Simulation summary

We ran r2SCAN on Nb1 O6 Pb1 Tl1 Zr1 (R3m) and found that its volume is 14.1 Å³ per atom.
When Al6 O12 Pb4 Te1 (I-43m) is calculated with r2SCAN, the volume is 18.1 Å³ per atom.
We ran r2SCAN+D4 on Al4 As2 O11 (P-1) and found that its volume is 13.2 Å³ per atom.
We ran LDA on Ti2 V2 W2 Zn1 (I4/mmm) and found that its volume is 14.3 Å³ per atom.
We ran r2SCAN+D4 on LiI (lithium iodide) (Fm-3m) and found that its volume is 26.8 Å³ per atom. Experiment gives it a volume of 27.00 Å³/atom (diffraction).
We ran r2SCAN on Al5CN4 (R3m) and found that its volume is 10.8 Å³ per atom.
When RbPbF3 (R3c) is calculated with r2SCAN+rVV10, the volume is 19.9 Å³ per atom.
We ran r2SCAN on ZrMoSn (I4/mmm) and found that its volume is 20.4 Å³ per atom.
We ran r2SCAN on Pt1 Zn4 (Im-3m) and found that its volume is 18.7 Å³ per atom.
We ran r2SCAN on CsAu3S2 (P-3m1) and found that its volume is 30.1 Å³ per atom. In the lab, it shows a volume of 28.11 Å³/atom (diffraction).
When Al7Si (Fm-3m) is calculated with r2SCAN, the volume is 15.6 Å³ per atom.
When Bi1 Mg3 N1 (P6_3/mmc) is calculated with r2SCAN+rVV10, the volume is 18.6 Å³ per atom.
When ordered Sn0.75Ge0.25S (R3) is calculated with r2SCANh, the volume is 25.2 Å³ per atom.
When Ga1 I2 Mg1 Te1 (R3m) is calculated with r2SCAN+rVV10, the volume is 32.7 Å³ per atom.
We ran r2SCAN on N1 Sb1 Th1 Zn1 (P4/nmm) and found that its volume is 21.2 Å³ per atom.
When Cs1 Ge1 S4 Sb1 (P2_1) is calculated with r2SCAN+rVV10, the volume is 28.8 Å³ per atom.
We ran r2SCAN on Al1 Co4 Fe5 (R-3m) and found that its volume is 11.4 Å³ per atom.
When Ba3 Bi6 Ca1 Mg5 (Cm) is calculated with r2SCAN, the volume is 35.4 Å³ per atom.
When Cd4SnGe2SiAs8 (P-4) is calculated with r2SCAN+rVV10, the volume is 25.4 Å³ per atom.
We ran HSE06+D3 on Ge1 Sb1 Te3 (R-3) and found that its volume is 30.3 Å³ per atom.
When Lu2Sc2SiBiTe2 (Cmmm) is calculated with r2SCAN, the volume is 25.8 Å³ per atom.
When MgCu3 (Pm-3m) is calculated with r2SCAN, the volume is 12.9 Å³ per atom.
We ran r2SCAN on In1 Sn1 Ta6 (Pm-3) and found that its volume is 18.6 Å³ per atom.
We ran r2SCAN+rVV10 on perovskite strontium hafnium sulfide (Pnma) and found that its volume is 23.0 Å³ per atom.